Calculated properties

C in No. 166, +1.2% uniaxial strain along [0001] by rVV10 → cell volume per atom 9.2 Å^3/atom [measured: unstrained C (Fd-3m): volume = 5.67 Å³/atom (diffraction)]
hafnium platinum sulfide HfPtS4 in No. 164, -2% biaxial strain in the (0001) plane by r2SCAN+D3(BJ) → cell volume per atom 20.1 Å^3/atom
CTi2 in P-3m1 by mBEEF → cell volume per atom 13.0 Å^3/atom
orthorhombic GeS in No. 62, +1.6% uniaxial strain along [001] by DFT (LDA) (remark: doubtful: it relaxed to a cell whose proportions differ from the given one's by over 8%) → cell volume per atom 19.2 Å^3/atom [measured: unstrained GeS (Pnma): volume = 20.54 Å³/atom (diffraction)]
Cs2Al2P2S in C2/m by hybrid DFT (HSE06) → cell volume per atom 28.1 Å^3/atom
Zn3MgSe2Te2 in No. 156, at 2 GPa by DFT (PBEsol) → cell volume per atom 25.3 Å^3/atom
3R-TaS2 in R3m, +1% biaxial strain in the (0001) plane by r2SCAN+rVV10 → cell volume per atom 19.9 Å^3/atom [measured: unstrained TaS2 (Fmm2): volume = 35.06 Å³/atom (diffraction)]
magnesium tin oxide MgSnO3 in No. 161 by DFT (LDA) → cell volume per atom 10.9 Å^3/atom
cadmium manganese sulfide Cd2MnS3 in No. 186, +1% biaxial strain in the (11-20) plane by hybrid DFT (HSE06) (remark: not the ground state) → cell volume per atom 24.8 Å^3/atom
silver rubidium bismuth sulfide AgRbBi2S4 in No. 5 by DFT (r2SCAN) → cell volume per atom 30.5 Å^3/atom
ScAl2N3 in I-4m2 by DFT (PBEsol) → cell volume per atom 11.6 Å^3/atom
scandium aluminum nitride Sc3AlN4 in No. 139 by DFT (r2SCAN) → cell volume per atom 10.8 Å^3/atom